Computed values

[r²SCAN0] zinc-blende BeS, +3% [111] uniaxial strain: theoretical direct gap Eg,dir = 7.345 eV
[HSE06@PBE] galena (PbS): theoretical direct gap Eg,dir = 0.622 eV [lab value: smallest direct gap 0.41 eV (rocksalt, 300 K)]
[r²SCAN0] rorisite (CaFCl) (space group P4/nmm), at 4 GPa: theoretical direct gap Eg,dir = 8.246 eV
[GW (G₀W₀@LDA)] BN (space group F-43m): theoretical direct gap Eg,dir = 10.96 eV [lab value: BN (hexagonal (layered), P63/mmc): smallest direct gap 6.42 eV (film, 300 K, photocurrent excitation spectroscopy)]
[PBEsol+SOC] antifluorite Na2Se: theoretical direct gap Eg,dir = 1.872 eV
[HSE06@PBE] GaAlAs2 (space group P-4m2), lattice parameters set to GaAlP2 values: theoretical direct gap Eg,dir = 1.948 eV
[revPBE] PbCdSe2 (space group R-3m): theoretical direct gap Eg,dir = 0.840 eV
[revPBE] MgHgS2 (space group P-4m2), -1% [001] uniaxial strain: theoretical direct gap Eg,dir = 1.297 eV
[HSE06@PBE] rock-salt MgS (space group Fm-3m): theoretical direct gap Eg,dir = 4.956 eV
[PBE] NaNCO (space group R3m): theoretical direct gap Eg,dir = 4.594 eV
[HSE06] rock-salt CaTe (space group Fm-3m), (111) biaxial strain, ε = -3%: theoretical direct gap Eg,dir = 3.241 eV
[HSEsol] ScAlN2 (space group P-4m2): theoretical direct gap Eg,dir = 4.176 eV
[PBE0] 2H-SiC (space group P63mc), -0.8% biaxial strain in the (11-20) plane: theoretical direct gap Eg,dir = 5.747 eV [lab value: unstrained SiC (3C, F-43m): smallest direct gap 6.0 eV (298 K)]
[LDA] zinc-blende GaAs, at 2 gigapascals: theoretical direct gap Eg,dir = 0.336 eV [lab value: GaAs (zincblende, F-43m) at ambient pressure: band gap 1.42 eV (298 K)]
[HSE06@PBE] CdZn3Se4 (space group Cm): theoretical direct gap Eg,dir = 1.986 eV [lab value: CdZn3Se4 (alloy, F-43m): band gap 2.46 eV (film, 15 K, photoluminescence)]
[HSE06] CaGaSiH (space group P3m1), +3% (0001) biaxial strain, out-of-plane dimension fixed: theoretical direct gap Eg,dir = 1.556 eV